First-principles data

- Nb2CGa MAX phase [P63/mmc]: SevenNet-0 (machine-learned potential) volume 14.8 Å³ per atom
- Mo4SSe4Te3 [P3m1, #156], +1% biaxial strain in the (0001) plane: PBE+D3(BJ) lattice constant a 3.375 Å, lattice constant c 25.91 Å, density 7.241 g/cm³, mean distance to the nearest neighbour 2.565 Å, shortest distance from S to its first shell of neighbours 2.435 Å, longest distance from S to its first shell of neighbours 2.435 Å
- Hg2STe [P3m1], +1% biaxial strain in the (0001) plane: vdW-DF energy relative to the unstrained cell 1.198 meV/atom, mean in-plane stress, positive in tension 0.587 GPa
- Mn2V2Ta2O9 [P-3c1, #165]: PBE+U lattice constant a 5.361 Å, lattice constant c 14.40 Å
- Mn5FeGa2O12 [Cm, #8]: r²SCAN largest spin moment on one atom 3.840 μB
- ordered In0.5Ga0.5S [P-6m2, #187]: PBE+D3(BJ) lowest optical phonon at the zone centre (negative if imaginary) 27.24 cm⁻¹
- PbAl2TiO6 [R32, #155]: LDA calculated band gap 0.89 eV
- Cu2O [Pn-3m, #224], +1.2% biaxial strain in the (111) plane: PET-OMAD-S (machine-learned potential) volume 12.6 Å³ per atom [expt.: unstrained Cu2O (Pn-3m): volume = 12.97 Å³/atom (diffraction)]
- W2MoO9 [Cmmm, #65], +3% biaxial strain in the (010) plane: GGA-PBEsol mean in-plane stress, positive in tension 12.74 GPa
- BeCd2HgSe4 [Pmm2, #25]: WC mean electron mass 0.06 electron masses
- RuIn3 [P42/mnm, #136]: r²SCAN calculated band gap 0.39 eV
- 10H-SiC [P3m1, #156]: AM05 volume 10.3 Å³ per atom [expt.: volume = 10.34 Å³/atom (diffraction)]
- CuCl2 [Pnnm], -1% biaxial strain in the (010) plane: rev-vdW-DF2 net moment 0.30 μB per atom
- CdZnFe4O8 [Pmmn, #59]: PBE+U net moment 0.00 μB per atom
- TaSiC2 [P3m1]: TPSS energy of formation 0.04 eV per atom
- CdPbS2 [P-4m2], on the lattice of CdHgS2: r²SCAN lowest optical phonon at the zone centre (negative if imaginary) -52.00 cm⁻¹
- Nb2SiN [P4/mmm, #123]: GGA-PBE energy of formation -0.16 eV per atom
- ScAlO3 [C2/m, #12], -0.75% uniaxial strain along [100]: PET-OMat-S+D3(BJ) (machine-learned potential) energy relative to the unstrained cell 0.373 meV/atom, uniaxial stress, positive in tension -1.390 GPa
- Cs2AgSbCl6 double perovskite [Fm-3m], +3.6% shear strain between [110] and [001]: TPSS calculated band gap 1.44 eV
- Ge5Si [I-4m2, #119]: GGA-PBE calculated smallest direct gap 0.427 eV
- CdSnO3 [R32, #155], -1.5% biaxial strain in the (0001) plane: GGA-PBEsol (remark: without LO-TO splitting) top optical phonon 629 cm⁻¹
- ZrWMo2N4 [P2/m], at 4.5 GPa: GGA-PBEsol volume 10.2 Å³ per atom
- CuCrO2 [C2/m, #12], +2.4% uniaxial strain along [001]: GGA-PBEsol (remark: doubtful) hole mass (harmonic mean over directions) 2.651 m_e
- WVC2 [Pmm2, #25], -2.25% biaxial strain in the (100) plane: PET-MAD-S 1.6 (machine-learned potential) energy relative to the unstrained cell 20.98 meV/atom, mean in-plane stress, positive in tension -15.46 GPa
- Hg2Zn2S3Se [P3m1, #156]: PBE+D3 volume 23.5 Å³ per atom
- Mg3P2 [P-3m1, #164]: GGA-PBEsol lowest optical phonon at the zone centre (negative if imaginary) 162.3 cm⁻¹, mean electronic relative permittivity 9.323, long-wavelength refractive index (mean over directions) 3.053
- NbReSe4 [P-6m2]: PBE+D3(BJ) density of states within about 0.2 eV of the Fermi level 0.787 states/eV per atom
- SnGe2SiO8 [C2, #5]: GGA-PBEsol energy of formation -1.91 eV per atom
- ordered W0.5Mo0.5Se2, 2D sheet, on the lattice of WMoS4: GGA-PBE electron affinity 3.66 eV
- LuTaCl8 [P2, #3]: PW91 (remark: doubtful: it includes the strain energy of another functional's geometry) energy of formation -1.70 eV per atom
- As3Sb [Pm], at 2 GPa: LDA volume 22.1 Å³ per atom
- Pb2InVO6 [P4/mmm, #123]: PET-OMAD-S (machine-learned potential) lowest optical phonon at the zone centre (negative if imaginary) -406.6 cm⁻¹